Calculated properties

[MACE-MPA-0 (machine-learned potential)] NbTa₃Hf₂C₆ [Cm]: V/N = 11.6 Å³/atom
[PET-OMAD-S (machine-learned potential)] AlGaN₂ [P3m1], P3m1 order with 25% unlike pairs: V/N = 10.9 Å³/atom
[PBEsol] Pb₂C [Imma]: V/N = 24.0 Å³/atom
[MACE-MPA-0 (machine-learned potential)] W₂GaCuO₈ [P2]: V/N = 11.4 Å³/atom
[PET-OMat-S (machine-learned potential)] Si₃V₂CN₄ [R-3m]: V/N = 9.1 Å³/atom
[PET-OMat-S (machine-learned potential)] MoWN₂ [P-3m1], +1.5% uniaxial strain along [0001]: V/N = 10.2 Å³/atom
[PBEsol] NiS [Fm-3m], -1% biaxial strain in the (001) plane: V/N = 12.4 Å³/atom; vs experiment: unstrained NiS (R3m): volume = 14.02 Å³/atom (diffraction)
[PBE+D3(BJ)] In₂PI [P3m1], at 3 GPa: V/N = 26.2 Å³/atom
[LAK] Al₃PAsSb [P3m1], -4.5% biaxial strain in the (0001) plane: V/N = 23.1 Å³/atom
[rSCAN] hexagonal diamond (carbon): V/N = 5.6 Å³/atom; vs experiment: volume = 5.66 Å³/atom (diffraction)
[PBEsol] 2H-NbLiS₂, -1.2% uniaxial strain along [11-20]: V/N = 15.3 Å³/atom; vs experiment: unstrained NbLiS2 (P63/mmc): volume = 15.49 Å³/atom (diffraction)
[MACE-MPA-0 (machine-learned potential)] SnAuCuPd [Pmm2]: V/N = 16.9 Å³/atom
[PBEsol] Mg₂Ag₂CO [R3m]: V/N = 14.0 Å³/atom
[PBEsol] beta-pyrochlore Os₂CsO₆, +1.5% biaxial strain in the (001) plane: V/N = 14.6 Å³/atom
[PBEsol] PtTi₆ZrSi₈ [Pm], at 5 GPa: V/N = 14.4 Å³/atom
[PBE+D3] SrMg [Pm-3m]: V/N = 36.6 Å³/atom